{"formula": "orthorhombic Ti₃SiB", "sg": "Cmcm", "xc": "AM05", "electronic density of states near the Fermi level (within about 0.2 eV) [states/eV per atom]": 0.737}
{"formula": "MgBeMn2Te4", "sg": "Cm", "case": "+1.5% uniaxial strain along [010]", "xc": "r2SCAN50", "largest single-site spin moment (m_max) [μB]": 4.657}
{"formula": "FeRuAg2O8", "sg": "I-4", "xc": "PBEsol+DMFT", "largest screened d-shell local moment in the paramagnetic phase [μB]": 1.085, "max. instantaneous d moment [μB]": 2.002}
{"formula": "monoclinic Sn₂CdO₂I₂", "sg": "C2/m", "xc": "r2SCAN+rVV10", "average distance from the Sn site to its 3 nearest neighbors [Å]": 2.246}
{"formula": "La2NiCuSi4", "sg": "Amm2", "case": "+1.2% biaxial strain in the (001) plane", "xc": "DFT (PBEsol)", "cell volume per atom [Å³ per atom]": 18.1}
{"formula": "hexagonal Mn₃PbGe₂", "sg": "P6/mmm", "xc": "DFT-LDA", "remark": "doubtful", "magnetocrystalline anisotropy energy (MAE, easy axis positive) [meV per atom]": -0.153}
{"formula": "tetragonal NbMo₂CrN₂", "sg": "P4mm", "xc": "DFT (PBEsol)", "magnetic moment per atom [μB per atom]": 0.29}
{"formula": "rhombohedral LaY₂B₆", "sg": "R3̄m", "xc": "mBEEF", "cell volume per atom [Å³ per atom]": 12.7}
{"formula": "tetragonal Ag₂CuGa₂", "sg": "I4mm", "xc": "DFT (r2SCAN)", "cell volume per atom [Å³ per atom]": 15.8}
{"formula": "orthorhombic ZrMoVN₃", "sg": "Imm2", "xc": "DFT (PBEsol)", "crystal density [g/cm³]": 7.494, "mean distance to the closest neighbouring atom [Å]": 1.964, "a [Å]": 2.881, "lattice parameter b [Å]": 3.712, "c-axis length [Å]": 11.61, "average distance from the V site to its 4 nearest neighbors [Å]": 1.918}
{"formula": "YNiGe", "sg": "P63/mmc", "xc": "PBEsol+SOC", "electronic density of states near the Fermi level (within about 0.2 eV) [states/eV per atom]": 0.823}
{"formula": "rhombohedral Ge₃Sc₂Se₃Te₃", "sg": "R3m", "case": "+3.6% (0001) biaxial strain", "xc": "DFT (r2SCAN)", "electronic density of states near the Fermi level (within about 0.4 eV) [states/eV per atom]": 0.272}
{"formula": "rhombohedral Ta₅Cr₂", "sg": "R3̄m", "case": "+1.5% biaxial (0001) strain at constant perpendicular cell length", "xc": "DFT (PBEsol)", "electronic density of states near the Fermi level (within about 0.2 eV) [states/eV per atom]": 1.099, "E_strained − E_unstrained [meV per atom]": 9.950, "half-trace of the in-plane stress tensor (compression negative) [GPa]": 6.769}
{"formula": "rock-salt lutetium bismuthide", "case": "-1.5% [001] uniaxial strain, lateral dimensions fixed", "xc": "DFT (PBEsol)", "remark": "without LO-TO splitting", "maximum zone-center phonon frequency (no LO-TO splitting) [1/cm]": 133}
{"formula": "monoclinic Zr₄Cu", "sg": "C2/m", "xc": "DFT (r2SCAN)", "heat of formation [eV/atom]": -0.03}
{"formula": "trigonal dimanganese nitride (Mn₂N)", "sg": "P3̄1m", "xc": "DFT (PBEsol)", "cell volume per atom [Å³ per atom]": 9.2}
{"formula": "rhombohedral Cd₂Zn₂S₃Se", "sg": "R3m", "xc": "PET-MAD-S 1.6+D3(BJ) (machine-learned potential)", "second-order elastic constant C44 [GPa]": 17.37, "Poisson's ratio νH in the Hill approximation": 0.352, "isotropic aggregate VP [km s⁻¹]": 4.378, "transverse elastic wave velocity in the polycrystal [km s⁻¹]": 2.090, "Debye temperature from elastic constants [K]": 246.7}
{"formula": "monoclinic gold monosulfide (AuS)", "sg": "P2₁/c", "xc": "r2SCAN+D3(BJ)", "heat of formation [eV/atom]": -0.12}
{"formula": "tetragonal Zr₈Ru₃Zn", "sg": "P4/mmm", "xc": "BEEF-vdW", "electronic density of states near the Fermi level (within about 0.4 eV) [states/eV per atom]": 0.892}
{"formula": "tetragonal FeCu₁₂In₃", "sg": "P4/mmm", "case": "+4.5% [100] uniaxial strain, lateral dimensions fixed", "xc": "HSE12s", "calculated Eg [eV]": 0.00}
{"formula": "BS", "sg": "P63/mmc", "xc": "r2SCAN+rVV10", "cell volume per atom [Å³ per atom]": 10.8}
{"formula": "tetragonal cadmium orthogermanate (Cd₂GeO₄)", "sg": "I4/mmm", "xc": "MACE-MPA-0 (machine-learned potential)", "cell volume per atom [Å³ per atom]": 12.0, "experimental value": "Cd2GeO4 (Pnma): volume = 13.54 Å³/atom (diffraction)"}
{"formula": "Sr2CdO2I2", "sg": "C2/m", "xc": "DSH", "calculated Eg [eV]": 5.11}
{"formula": "monoclinic VSn₂Se₆", "sg": "C2/m", "xc": "HSE06+D3(BJ)", "largest single-site spin moment (m_max) [μB]": 1.441}